| compound | space group | system | observed | method | remark | result |
|---|---|---|---|---|---|---|
| Ni4PdPt3 | I4/mmm | - | - | PBEsol+DMFT | - | largest lasting moment of a d shell in the paramagnet 0.373 μB; largest instantaneous moment of a d shell 1.066 μB; mass enhancement of the quasiparticles 1.796 |
| Ti4Ru3Al | Pmmm | - | - | WC | - | density of states within about 0.2 eV of the Fermi level 0.492 states/eV per atom |
| Y$_2$NiAg | Amm2, #38 | +4.5% [001]/[100] shear strain | - | MACE-MPA-0 (machine-learned potential) | - | energy relative to the unstrained cell 4.683 meV/atom; shear stress 1.473 GPa |
| YAlF$_6$ | Fm$\bar{3}$m, #225 | keeping the YGaF$_6$ lattice | - | DD-r2SCANH | - | computed smallest direct gap 13.56 eV |
| cristobalite-type PNO | I2$_1$2$_1$2$_1$, #24 | +0.8% strain applied along the [100] axis | - | PBEsol | - | lowest optical phonon at the zone centre (negative if imaginary) 212.7 cm⁻¹; mean electronic relative permittivity 3.221; long-wavelength refractive index (mean over directions) 1.795 |
| Sn$_2$Ge$_5$C | Cmm2, #35 | - | - | GFN1-xTB (tight binding) | without LO-TO splitting | highest zone-center phonon frequency 430 cm⁻¹ |
| SrSnO$_3$ | Imma, #74 | - | SrSnO3 (Pnma): volume 13.13 Å³/atom (diffraction) | MS-B86bl | - | volume 13.7 Å³ per atom |
| Ta$_4$NbVC$_3$ | P3m1, #156 | - | - | r2SCAN | doubtful: the k-mesh, or the interpolation on it, may be too coarse | density of states within about 0.2 eV of the Fermi level 0.286 states/eV per atom |